{"formula": "TiTaN", "sg": "P4/nmm", "xc": "r2SCAN", "volume [Å³ per atom]": 12.7}
{"formula": "CaYAl₄", "sg": "No. 216", "xc": "r2SCAN", "spin polarisation of the current, negative for the minority spin [%]": 0.00, "lowest plasma frequency of any direction [eV]": 4.33, "highest plasma frequency of any direction [eV]": 4.33, "resistivity times mean free path [10⁻¹⁶ Ω m²]": 15.6, "resistivity times mean free path, along the best axis [10⁻¹⁶ Ω m²]": 15.6, "resistivity times mean free path, along the worst axis [10⁻¹⁶ Ω m²]": 15.6}
{"formula": "half-Heusler NbCoSn", "xc": "Boltzmann equation in r2SCAN", "share of the lattice thermal conductivity that is tunnelling between modes at 300 K by the Boltzmann equation in r2SCAN [%]": 0.53, "ratio of the best direction's lattice thermal conductivity to the worst's at 300 K by the Boltzmann equation in r2SCAN": 1.00, "lattice thermal conductivity in its worst direction at 300 K by the Boltzmann equation in r2SCAN [W/(m K)]": 22.63, "mean width of the phonons, as a share of their frequency, at 300 K by the Boltzmann equation in r2SCAN [%]": 0.57, "mean lattice thermal conductivity at 300 K by the Boltzmann equation in r2SCAN [W/(m K)]": 22.63, "experimental value": "thermal conductivity 9.8 W/(m K) (polycrystal, 323 K, less the electrons' part, laser flash)"}
{"formula": "CuCdAuSiTe₄", "sg": "No. 82", "case": "temperature: 300", "xc": "PBEsol", "share of the heat-carrying phonons' scattering that is by four-phonon collisions at 300 K by the Boltzmann equation in PBEsol [%]": 23.9, "free path beyond which half of the heat is carried at 300 K by the Boltzmann equation in PBEsol [nm]": 26.8}
{"formula": "Sc₄S₃ (2 0 1) surface", "sg": "No. 65", "xc": "r2SCAN", "work function [eV]": 2.86}
{"formula": "BaGa₂As₂ (2 1 0) surface", "sg": "No. 10", "xc": "r2SCAN", "ionization potential [eV]": 3.36}
{"formula": "PdZnIn", "sg": "Pnma", "xc": "r2SCAN+rVV10", "volume [Å³ per atom]": 16.7}
{"formula": "Tm₃InN", "sg": "No. 221", "xc": "r2SCAN+rVV10", "remark": "4f moments left out", "net magnetic moment [μB per atom]": 0.00}
{"formula": "TiCo4Al3", "sg": "R-3m", "xc": "r2SCAN", "formation energy [eV per atom]": -0.55}
{"formula": "alpha-Sr₂CrO₄", "sg": "No. 139", "xc": "r2SCAN", "formation energy [eV per atom]": -2.82}
{"formula": "NbMoS4", "sg": "R3m", "xc": "r2SCAN", "width of the clear window above the lowest plasmon [eV]": 0.12, "width of the hyperbolic range of photon energy [eV]": 0.27, "chroma C*": 9, "lightness L*": 66, "redness a*": 0.00, "yellowness b*": -9}
{"formula": "Th2SeI2", "sg": "R-3m", "xc": "rev-vdW-DF2", "volume [Å³ per atom]": 33.5}
{"formula": "ScCrC₂", "sg": "No. 59", "xc": "r2SCAN", "remark": "the magnetic order is undecided", "largest atomic moment [μB]": 1.21, "magnetisation [T]": 0.31, "size of the spin polarisation at Fermi level [%]": 3, "lead of parallel spins over the best other order [meV per magnetic atom]": 5}
{"formula": "Y₂Au₂In (1 1 1) surface", "sg": "No. 127", "xc": "r2SCAN", "work function [eV]": 3.46}
{"formula": "Fe₈Ni (1 1 0) surface", "sg": "No. 139", "xc": "r2SCAN", "surface energy [J/m²]": 2.46}
{"formula": "Ba₂SrY₂Cu₂PtO₁₀", "sg": "No. 12", "case": "temperature: 300", "xc": "HSE06", "share of the heat-carrying phonons' scattering that is by four-phonon collisions at 300 K by the Boltzmann equation in HSE06 [%]": 8.6, "free path beyond which half of the heat is carried at 300 K by the Boltzmann equation in HSE06 [nm]": 17.6}
{"formula": "Sc5Bi2", "sg": "Cmcm", "xc": "r2SCAN", "ratio of the second-greatest to the greatest of the three principal plasma energies": 0.97, "share of sunlight that a flat surface absorbs [%]": 55, "transmittance of daylight through a film 200 nm thick [%]": 0.00, "plasmonic quality −ε1/ε2 at 555 nm": 0.00, "reflectance at 555 nm [%]": 37, "contrast of the reflectance between polarisations at 555 nm [points]": 3}
{"formula": "Gd3GaO", "sg": "Pm-3m", "xc": "r2SCAN", "remark": "without scattering by electrons or spins; metallic, and in good metals electrons carry most of the heat; the lattice part leaves out scattering by electrons, so may be too high", "lattice thermal conductivity along a at 300 K by the Boltzmann equation in r2SCAN [W/(m K)]": 4.01, "lattice thermal conductivity along b at 300 K by the Boltzmann equation in r2SCAN [W/(m K)]": 4.01, "lattice thermal conductivity along c at 300 K by the Boltzmann equation in r2SCAN [W/(m K)]": 4.01, "mean lattice thermal conductivity with one isotope of each element at 300 K by the Boltzmann equation in r2SCAN [W/(m K)]": 4.06, "lattice thermal conductivity in its best direction at 300 K by the Boltzmann equation in r2SCAN [W/(m K)]": 4.01}
{"formula": "InO", "sg": "No. 139", "xc": "HSE06", "theoretical band gap [eV]": 1.63}
{"formula": "Sc₃GaS₆", "sg": "No. 146", "xc": "phonons at Γ and the response to a field (r2SCAN)", "static permittivity, as AMSET was given it": 25.3, "polar phonon's effective energy [meV]": 40}
{"formula": "La₂Ni₂Cd₃", "sg": "No. 65", "xc": "r2SCAN with spin-orbit coupling", "inversion energy by r2SCAN (negative if inverted) [eV]": -0.54}
{"formula": "Hg3SeS2", "sg": "C2", "xc": "HSEsol", "net magnetic moment [μB per atom]": 0.00}
{"formula": "AgCrF6", "sg": "P-1", "xc": "r2SCAN", "largest atomic moment [μB]": 1.50, "magnetisation [T]": 0.11}
{"formula": "TlSb", "sg": "No. 186", "xc": "r2SCAN", "volume [Å³ per atom]": 37.5, "experimental value": "TlSb (Pm-3m): volume 28.76 Å³/atom (diffraction)"}